Compound; Symmetry; System; expt.; Method; Remark; Result
Ta2Pd3Ag; P4mm; -; -; MACE-MPA-0 (machine-learned potential); -; lowest ω_opt(Γ) (< 0 if imaginary) 85.74 1/cm
black P; Cmce; +4.5% shear strain between [100] and [001]; -; r2SCAN+D3(BJ); -; lowest ω_opt(Γ) (< 0 if imaginary) 132.6 1/cm
beta-Si3N4; -; [0001]–[1-100] shear strain: +1.12%; "unstrained Si3N4 (P63/m): electronic permittivity = 4; unstrained Si3N4 (β, P63/m): refractive index = 2.05 (at 589 nm, in the basal plane)"; PBEsol; -; "lowest ω_opt(Γ) (< 0 if imaginary) 173.9 1/cm; mean electronic dielectric constant ε∞ 4.318; n_avg (long-wavelength limit, mean over directions) 2.078"
WN; P63mc; -; -; MACE-MPA-0 (machine-learned potential); doubtful; lowest ω_opt(Γ) (< 0 if imaginary) 80.16 1/cm
SnBr4; P-43m; -; -; rev-vdW-DF2; -; lowest ω_opt(Γ) (< 0 if imaginary) 50.05 1/cm
CdSiF6; R-3; -; -; HSE03; -; lowest ω_opt(Γ) (< 0 if imaginary) 87.79 1/cm
In2Al2NP3; Pmm2; -3% uniaxial strain along [010]; -; PBEsol; -; lowest ω_opt(Γ) (< 0 if imaginary) 62.06 1/cm
MgAgCl3; R-3; -; -; PBEsol; -; "lowest ω_opt(Γ) (< 0 if imaginary) 29.69 1/cm; mean electronic dielectric constant ε∞ 3.659; n_avg (long-wavelength limit, mean over directions) 1.913; linear birefringence (e-ray index minus o-ray index) -0.022"
alpha-SnS; Pnma; -; thermal conductivity = 1.918 W/(m K) (polycrystal, 99% dense, 323 K, total conductivity from thermal diffusivity); PBEsol; doubtful: it relaxed to a cell whose proportions differ from the given one's by over 8%; "lowest ω_opt(Γ) (< 0 if imaginary) 37.91 1/cm; direction-averaged lattice contribution to the thermal conductivity at 300 K 2.008 W/(m·K); orientation-averaged phonon thermal conductivity at 300 K for isotopically pure material 2.040 W/(m·K)"
YAgSSe; Cmm2; -; -; BEEF-vdW; -; lowest ω_opt(Γ) (< 0 if imaginary) 32.78 1/cm
Pb2SnI6; C2/m; -; -; LDA; -; lowest ω_opt(Γ) (< 0 if imaginary) 19.16 1/cm
TiMo2TaSi4; Pmm2; -; -; HISS; -; lowest ω_opt(Γ) (< 0 if imaginary) 86.07 1/cm
Ca2AlGaSb2O10; C2; -; -; PBEsol; -; "lowest ω_opt(Γ) (< 0 if imaginary) 49.16 1/cm; mean electronic dielectric constant ε∞ 3.693; n_avg (long-wavelength limit, mean over directions) 1.922"
HfSi2GeO8; Immm; -; -; PBEsol; -; "lowest ω_opt(Γ) (< 0 if imaginary) 27.41 1/cm; mean electronic dielectric constant ε∞ 4.272; direction-averaged lattice contribution to the thermal conductivity at 300 K 8.496 W/(m·K); orientation-averaged phonon thermal conductivity at 300 K for isotopically pure material 8.567 W/(m·K); n_avg (long-wavelength limit, mean over directions) 2.067"
K2CoO2F; P-3m1; -; -; HSE06; -; lowest ω_opt(Γ) (< 0 if imaginary) 108.4 1/cm
ZnAl2HfN4; I-42m; -; -; vdW-DF2; -; lowest ω_opt(Γ) (< 0 if imaginary) 160.0 1/cm
stannite-type Cu2ZnSnSe4; -; biaxial ε∥ = +2%, (110) plane; -; PET-OMAD-S (machine-learned potential); -; lowest ω_opt(Γ) (< 0 if imaginary) 59.90 1/cm
YLi4Ag; F-43m; -; -; PBEsol; -; lowest ω_opt(Γ) (< 0 if imaginary) 76.43 1/cm
Hg4Be3Se2Te5; R3m; -; -; r²SCAN; -; lowest ω_opt(Γ) (< 0 if imaginary) 12.12 1/cm
K2NiF4-type Ca2SiO4; -; -; -; r²SCAN; -; "lowest ω_opt(Γ) (< 0 if imaginary) 205.8 1/cm; direction-averaged lattice contribution to the thermal conductivity at 300 K 16.99 W/(m·K); lattice thermal conductivity perpendicular to the c axis at 300 K 18.62 W/(m·K); c-axis lattice thermal conductivity at 300 K 13.73 W/(m·K); orientation-averaged phonon thermal conductivity at 300 K for isotopically pure material 17.23 W/(m·K)"
NaPH2; Imm2; -; -; PET-MAD-S 1.6 (machine-learned potential); -; lowest ω_opt(Γ) (< 0 if imaginary) 117.5 1/cm
Ni3Co; Pm-3m; in the unit cell of Ni3Sn; -; r²SCAN; doubtful; lowest ω_opt(Γ) (< 0 if imaginary) 148.8 1/cm
SrPbSe2; P4/mmm; -; -; PBEsol; -; lowest ω_opt(Γ) (< 0 if imaginary) 38.85 1/cm
Zr2TaNbGe2; Immm; biaxial ε∥ = +1.5%, (001) plane; -; HSE06; -; lowest ω_opt(Γ) (< 0 if imaginary) 116.7 1/cm